ordered Cd$_{0.5}$Zn$_{0.5}$Se$_{0.5}$S$_{0.5}$ (No. 25), ε$_{biax}$ = -2% in the (001) plane / GW (G₀W₀@PBE) / calculated lowest direct bandgap 1.598 eV [observed: Cd0.5Zn0.5Se0.5S0.5 (wurtzite, P63mc): band gap 2.43 eV (film, 300 K, optical transmission)]
SnGe2SiO8 (C2/m) / r2SCAN meta-GGA / calculated energy band gap 2.58 eV